Task: estimate the r²SCAN-L result for tetragonal VIr.
Answer: density of states within about 0.2 eV of the Fermi level 1.117 states/eV per atom and mean Fermi velocity 4.289 10⁵ m/s

Task: estimate the GGA-PBEsol result for rocksalt ZrN (Fm-3m) (+3% biaxial (111) strain at constant perpendicular cell length).
Answer: density of states within about 0.2 eV of the Fermi level 0.344 states/eV per atom, mean Fermi velocity 9.724 10⁵ m/s, Drude plasma energy (mean over directions) 8.448 eV, Drude plasma energy (in the basal plane) 8.428 eV, Drude plasma energy (along c) 8.487 eV and resistivity times mean free path, ρλ (mean over directions) 6.925 10⁻¹⁶ Ω m²
Experimentally, ZrN (Fm-3m) has a plasma energy of 8.07 eV (film, 295 K, Drude-Lorentz fit to published optical spectra), a plasma energy of 7.66 eV (film, 295 K, Drude-Lorentz fit to published optical spectra) and a plasma energy of 7.35 eV (film, 295 K, Drude-Lorentz fit to published optical spectra).

Q: What does DFT-LDA give for 1T-VTe2 (P-3m1)?
A: The magnetic moment is 0.26 μB/atom.

Task: estimate the PET-OMAD-S (machine-learned potential) result for Au2HgSnSSe3 (Cm).
Answer: bulk modulus 34 GPa

Task: estimate the MACE-MPA-0 (machine-learned potential) result for orthorhombic KBa2TaO5 (Immm).
Answer: lowest optical phonon at the zone centre (negative if imaginary) -71.05 cm⁻¹

Task: estimate the WC result for tetragonal MnZn3Te4 (P-42m) ((110) in-plane biaxial strain of +1.6%).
Answer: largest spin moment on one atom 4.114 μB

Q: What does HSE06+D3 give for NaH2N (P-421m) (-1.5% biaxial strain in the (001) plane)?
A: The lattice constant a is 4.245 Å, the density is 1.716 g/cm³, the mean distance to the nearest neighbour is 1.373 Å, the shortest distance from N to its first shell of neighbours is 1.024 Å, the longest distance from N to its first shell of neighbours is 1.024 Å and the strain normal to the (001) plane is 1.808 %.
Experimentally, unstrained NaH2N (Fddd) has a density of 1.35 g/cm³.

Task: estimate the r2SCAN meta-GGA result for trigonal GaAl5SbAs5 (P3m1) ((0001) in-plane biaxial strain of -1.5%).
Answer: lowest optical phonon at the zone centre (negative if imaginary) 40.30 cm⁻¹

Task: estimate the r2SCAN meta-GGA result for rhombohedral NaLi2BiBr6 (R-3).
Answer: lowest optical phonon at the zone centre (negative if imaginary) 47.18 cm⁻¹, mean electronic relative permittivity 3.530, long-wavelength refractive index (mean over directions) 1.879 and birefringence (extraordinary less ordinary index) -0.175

Q: What does r2SCAN meta-GGA give for LaCuAgGe2 (I-4m2)?
A: The resistivity from phonons at 300 K (in the basal plane) is 17.70 μΩ cm, the resistivity from phonons at 300 K (along c) is 18.49 μΩ cm, the electron-phonon coupling constant λ is 0.321 and the electrons' mean free path at 300 K is 11.49 nm.

Task: estimate the GGA-PBEsol result for rhombohedral GdGa3O6 (R3) (-1.2% axial strain in the [0001] direction).
Answer: lowest optical phonon at the zone centre (negative if imaginary) 123.8 cm⁻¹

Q: What does HSE06+D3(BJ) give for 2H-WSe2 (P = 3 GPa)?
A: The computed smallest direct gap is 2.015 eV.
Measurements on WSe2 (P63/mmc) at ambient pressure find a smallest direct gap of 1.69 eV (0 K, reflectance of the A exciton).

Q: What does DD-PBE0 give for tetragonal Ba2ZrSnO6 (I4/m)?
A: The computed band gap is 6.53 eV.
In experiments on BaZr0.5Sn0.5O3 (alloy, Pm-3m), the band gap is 4.2 eV (UV-vis diffuse reflectance at room temperature).

Q: What does HSE06 hybrid DFT give for tetragonal Mg4RhCu (I422)?
A: The volume is 18.2 Å³/atom.

Q: What does PBEsol on HSE06 bands + SOC give for GaAlAsSb (P3m1) (-2.4% biaxial strain in the (0001) plane)?
A: The electron mobility at 300 K (mean over directions) is 279.9 cm²/(V s), the electron mobility at 300 K (in the strained plane, on average) is 245.0 cm²/(V s), the electron mobility at 300 K (normal to the strained plane) is 349.8 cm²/(V s), the hole mobility at 300 K (mean over directions) is 1454 cm²/(V s), the hole mobility at 300 K (in the strained plane, on average) is 2033 cm²/(V s) and the hole mobility at 300 K (normal to the strained plane) is 295.7 cm²/(V s).

Task: estimate the HSE06 hybrid DFT result for orthorhombic Nb5Fe (Cmmm) (at the lattice parameters of V5Fe).
Answer: computed band gap 0.00 eV

Q: What does r2SCAN meta-GGA give for tetragonal CaCuO2 (P4/mmm) ((110) in-plane biaxial strain of -0.8%)?
A: The electron-phonon coupling constant λ is 0.114 and the electrons' mean free path at 300 K is 32.86 nm.

Task: estimate the GFN1-xTB (tight binding) result for trigonal In6N5As (P31m).
Answer: bulk modulus 70 GPa

Q: What does rMS-RPBEl give for rhombohedral Bi4Se3 (R-3m) (remark: doubtful: it includes the strain energy of another functional's geometry)?
A: The formation energy is -0.18 eV/atom.

Q: What does DFT-LDA give for orthorhombic Cd2ZnSTe2 (Imm2)?
A: The computed smallest direct gap is 0.472 eV.

Q: What does rigid-ion Morse (force field) give for anatase TiO2 (I41/amd) ((100) in-plane biaxial strain of -2%)?
A: The volume is 11.1 Å³/atom.
Experimentally, unstrained TiO2 (I41/amd) has a volume of 11.37 Å³/atom (298 K, diffraction).

Task: estimate the r2SCAN meta-GGA result for tetragonal Sc5RuAl4 (P4/mmm).
Answer: volume 18.6 Å³/atom

Q: What does HSE06 hybrid DFT give for cubic BeO (F-43m)?
A: The computed smallest direct gap is 9.483 eV.
In the lab, BeO (P63mc) shows a band gap of 10.6 eV.

Q: What does r2SCAN meta-GGA give for hexagonal Hf4InC2As (P-6m2)?
A: The density of states within about 0.2 eV of the Fermi level is 0.371 states/eV per atom.